First-principles data

At the r2SCAN level, B8FeMn in No. 10 (remark: doubtful) shows a DOS near EF (about ±0.2 eV) of 0.158 states/eV per atom and a DOS spin polarization near EF of -26.17 %.

At the PBE level, a (0001)-oriented In2Li surface in No. 164 (21.7 Å thick film) shows a DOS near EF (about ±0.2 eV) of 0.410 states/eV per atom.

At the PBE+D3(BJ) level, a sheet of HfSnSe2Te2 in Pm (2 layers) shows a DOS near EF (about ±0.2 eV) of 0.257 states/eV per atom.

According to RPBE, a (11-20)-oriented GaHf surface in No. 187 (6.2 Å thick film) has a DOS near EF (about ±0.2 eV) of 0.640 states/eV per atom.

At the r2SCAN level, a (11-20)-oriented FeNi surface in No. 166 (5.0 Å thick film) shows a DOS near EF (about ±0.2 eV) of 0.952 states/eV per atom, a DOS spin polarization near EF of -68.46 % and a largest local magnetic moment (spin contribution) of 3.194 μB.

At the PBEsol level, a (001)-oriented B19 IrMo surface in No. 51 (19.2 Å thick film) shows a DOS near EF (about ±0.2 eV) of 0.786 states/eV per atom.

According to PBEsol, ordered Hf0.5Ti0.5Si in No. 26 has a DOS near EF (about ±0.2 eV) of 0.270 states/eV per atom.

At the PBE level, a (110)-oriented ordered Hf0.5Ti0.5C surface in No. 123 (4.5 Å thick film) shows a DOS near EF (about ±0.2 eV) of 0.132 states/eV per atom.

According to LDA, a free-standing 2D crystal of Te2Zr in No. 164 (1-layer) has a DOS near EF (about ±0.2 eV) of 0.351 states/eV per atom.

According to LDA, CrP2V in No. 44 has a DOS near EF (about ±0.2 eV) of 0.583 states/eV per atom and an average Fermi velocity of 2.997 10⁵ m/s.

At the PBE level, a (100)-oriented NiPdSi2 surface in No. 31 (6.8 Å thick film) shows a DOS near EF (about ±0.2 eV) of 0.431 states/eV per atom.

According to PBEsol, GeMn3 in No. 221 has a DOS near EF (about ±0.2 eV) of 1.106 states/eV per atom, a DOS spin polarization near EF of 64.44 % and a largest local magnetic moment (spin contribution) of 1.637 μB. In the lab, GeMn3 (Pm-3m) shows an ordered moment of 0.87 μB (powder, for Mn, saturation magnetisation per Mn).

At the PBEsol level, a (11-20)-oriented CGe4Si3 surface in No. 160 (7.5 Å thick film) (remark: doubtful) shows a DOS near EF (about ±0.2 eV) of 0.221 states/eV per atom.

At the PBE level, the (110) surface of HfW in Pm-3m (14.0 Å film) shows a DOS near EF (about ±0.2 eV) of 1.424 states/eV per atom.

According to PBE, HfSi2Ta in No. 166 has a DOS near EF (about ±0.2 eV) of 0.531 states/eV per atom and an average Fermi velocity of 4.762 10⁵ m/s.

According to PBE, a (110)-oriented CuFe surface in No. 123 (5.2 Å thick film) has a DOS near EF (about ±0.2 eV) of 1.017 states/eV per atom, a DOS spin polarization near EF of -65.55 % and a largest local magnetic moment (spin contribution) of 3.085 μB.

At the r2SCAN level, a (0001)-oriented Au2Ga2In surface in No. 194 (19.7 Å thick film) (remark: doubtful) shows a DOS near EF (about ±0.2 eV) of 0.392 states/eV per atom.

According to PBE+D3(BJ), a (100)-oriented AlCuH4 surface in No. 65 (11.8 Å thick film) has a DOS near EF (about ±0.2 eV) of 0.062 states/eV per atom.

According to r2SCAN, As2Fe2Sr in No. 139 (remark: doubtful) has a DOS near EF (about ±0.2 eV) of 0.608 states/eV per atom.

At the LDA level, a free-standing 2D crystal of MoNbSe4 in No. 8 (2 monolayers) shows a DOS near EF (about ±0.2 eV) of 0.635 states/eV per atom.

According to LDA, a (11-20)-oriented rhombohedral CuLaO3 surface (8.2 Å thick film) has a DOS near EF (about ±0.2 eV) of 0.441 states/eV per atom.

According to PBEsol, a (110)-oriented L10 FePt surface (9.5 Å thick film) has a DOS near EF (about ±0.2 eV) of 0.890 states/eV per atom, a DOS spin polarization near EF of -48.45 % and a largest local magnetic moment (spin contribution) of 3.073 μB.

At the PBEsol level, a (100)-oriented Ge3IrLa surface in No. 107 (4.4 Å thick film) (remark: doubtful) shows a DOS near EF (about ±0.2 eV) of 0.645 states/eV per atom.

At the LDA (VWN) level, Ir3Mo in No. 221 shows a DOS near EF (about ±0.2 eV) of 0.784 states/eV per atom and an average Fermi velocity of 4.688 10⁵ m/s.